Computed values

crystal & space group & case & experiment & functional & remark & result \\
\hline
FeNb$_{2}$Ga$_{2}$ & P4/mbm & - & - & r²SCAN & - & volume 15.7 Å3/atom \\
MoNi$_{3}$ & P6$_{3}$/mmc & - & MoNi3 (Pmmn): volume 11.90 Å³/atom (diffraction) & GGA-PBEsol & - & volume 11.5 Å3/atom \\
Sr$_{3}$Cr$_{2}$O$_{8}$ & R-3m & +1.5% strain along the [0001] axis, no transverse cell relaxation & - & GGA-PBEsol & - & electronic density of states near the Fermi level (within about 0.4 eV) 0.383 states/eV per atom; spin polarisation near the Fermi level 97.83 %; strain energy 1.776 meV per atom; tension-positive uniaxial stress 2.905 GPa \\
Mg2HfAu2Ga2 & R-3m & - & - & MS2 & - & electronic density of states near the Fermi level (within about 0.2 eV) 0.381 states/eV per atom \\
LaZr2Ge & Cmcm & - & - & GGA-PBEsol & - & electronic density of states near the Fermi level (within about 0.2 eV) 1.234 states/eV per atom \\
La3Cu4In4 & I-43m & - & - & PET-OMat-S (machine-learned potential) & - & lowest zone-center optical phonon frequency (negative if imaginary) 54.16 cm^-1 \\
Cs$_{2}$LiCrH$_{6}$ & P-3m1 & treated as non-magnetic & - & r²SCAN & - & unit-cell parameter a 6.262 Å; c 4.934 Å; calculated density 3.279 g/cm3; mean nearest-neighbor separation 2.037 Å \\
Co7Ge & Fm-3m & - & - & r²SCAN & - & formation energy 0.01 eV atom⁻¹ \\
BaSr$_{3}$SeTe$_{3}$ & Amm2 & ε$_{biax}$ = +1% in the (010) plane & - & r²SCAN & - & volume 38.2 Å3/atom \\
Ti$_{3}$Sn$_{2}$N$_{5}$ & C2/m & ε$_{biax}$ = -2% in the (010) plane & - & GGA-PBEsol & - & calculated E$_{g}$ 0.00 eV \\
CdHgZn$_{2}$S$_{4}$ & C2 & - & - & PET-OMat-S (machine-learned potential) & - & volume 23.1 Å3/atom \\
Zr$_{2}$AgAuIn$_{4}$ & Amm2 & - & - & GGA-PBEsol & - & calculated E$_{g}$ 0.00 eV \\
cobalt monoboride & P-6m2 & - & - & SCAN & - & electronic density of states near the Fermi level (within about 0.2 eV) 0.397 states/eV per atom; mean magnitude of the group velocity on the Fermi surface 2.270 10⁵ m/s \\
KScRu$_{2}$O$_{6}$ & P4/mmm & at 3 gigapascals & - & MACE-MPA-0 (machine-learned potential) & - & volume 11.9 Å3/atom \\
triniobium aluminide & P4/mmm & - & - & r2SCAN-L & - & electronic density of states near the Fermi level (within about 0.2 eV) 0.678 states/eV per atom \\
Zn2MnO3 & P-3m1 & - & - & PBEsol+DMFT & - & largest long-lived d-shell local moment in the paramagnetic state 4.842 μ_B; largest instantaneous d-shell magnetic moment 4.857 μ_B \\
zinc-blende copper iodide & - & - & C11 45.1 GPa (sphalerite), C12 30.7 GPa (sphalerite), C44 18.2 GPa (sphalerite) & LDA+U & - & polycrystalline shear modulus in the Voigt-Reuss-Hill approximation 15.97 GPa; modulus of elasticity (Hill average) 43.37 GPa; elastic constant C$_{11}$ 63.24 GPa; elastic constant C$_{12}$ 44.76 GPa; elastic constant C$_{44}$ 23.04 GPa \\
carbon diselenide & P4$_{2}$/mnm & at 4 gigapascals & - & rVV10 & - & volume 23.1 Å3/atom \\
Fe$_{6}$IrAl & R-3m & - & - & PBEsol+DMFT & - & largest long-lived d-shell local moment in the paramagnetic state 2.179 μ_B; largest instantaneous d-shell magnetic moment 2.556 μ_B \\
Co$_{4}$Ag$_{3}$Al & Cm & - & - & EAM (force field) & - & lowest zone-center optical phonon frequency (negative if imaginary) 76.06 cm^-1 \\
lead metastannate & C2/m & - & PbSnO3 (Fd-3m): band gap 2.8 eV (powder, UV-vis diffuse reflectance) & rev-vdW-DF2 & - & calculated minimum vertical band gap 2.098 eV \\
C$_{5}$H$_{14}$ClN$_{3}$ & P2$_{1}$/c & - & - & r2SCAN+D3(BJ) & - & calculated E$_{g}$ 4.91 eV \\
BaSrFe$_{2}$O$_{6}$ & P4/mmm & uud state & - & GGA-PBEsol & doubtful & net magnetization 0.21 Bohr magnetons per atom \\
BaZn$_{2}$Bi$_{2}$ & I4/mmm & uniaxial [110] strain of +0.5% & - & MACE-MPA-0 (machine-learned potential) & - & strain energy 0.042 meV per atom; tension-positive uniaxial stress 0.092 GPa \\
InGa$_{4}$P$_{4}$Sb & Imm2 & ε$_{biax}$ = -2% in the (001) plane & - & PET-MAD-S 1.6+D3(BJ) (machine-learned potential) & - & strain energy 6.216 meV per atom; average in-plane stress (tensile positive) -2.310 GPa \\
Ti$_{5}$SSe$_{9}$ & P3m1 & - & - & rVV10 & - & electronic density of states near the Fermi level (within about 0.4 eV) 0.409 states/eV per atom; polycrystalline shear modulus in the Voigt-Reuss-Hill approximation 23.21 GPa; modulus of elasticity (Hill average) 58.09 GPa; elastic constant C$_{11}$ 108.5 GPa; elastic constant C$_{12}$ 27.00 GPa; elastic constant C$_{13}$ 17.79 GPa \\
Ta$_{2}$Ru$_{4}$CoNi & P4/mmm & - & - & TM & doubtful: it includes the strain energy of another functional's geometry & formation energy -0.22 eV atom⁻¹ \\
MnFe$_{2}$Si$_{3}$ & Cmmm & - & - & vdW-DF2 & doubtful: it includes the strain energy of another functional's geometry & formation energy 0.02 eV atom⁻¹ \\
NaB$_{6}$C & Amm2 & ε$_{biax}$ = +1% in the (001) plane & - & DD-r2SCANH & - & calculated minimum vertical band gap 2.591 eV \\
MgZnS$_{2}$ & Pmc2$_{1}$ & uniaxial [010] strain of -1.2% & - & HSE & - & calculated E$_{g}$ 3.83 eV \\
ε-Cu3Sn & Pmmn & +1.2% uniaxial strain along [010] & unstrained Cu3Sn (Pmmn): volume 14.05 Å³/atom (diffraction) & r²SCAN & - & volume 14.1 Å3/atom \\
9R-zinc sulphide & - & - & ZnS (cubic, F-43m): shear modulus 33 GPa (293 K, polycrystal average from single-crystal data); ZnS (phase not stated): hole mass 0.58 m_e, Young's modulus 74.5 GPa & GGA-PBEsol & - & directional harmonic mean hole mass ⟨1/m$_{h}$*⟩⁻¹ 0.430 m0; polycrystalline shear modulus in the Voigt-Reuss-Hill approximation 34.32 GPa; modulus of elasticity (Hill average) 89.89 GPa; elastic constant C$_{11}$ 127.9 GPa; elastic constant C$_{12}$ 59.54 GPa \\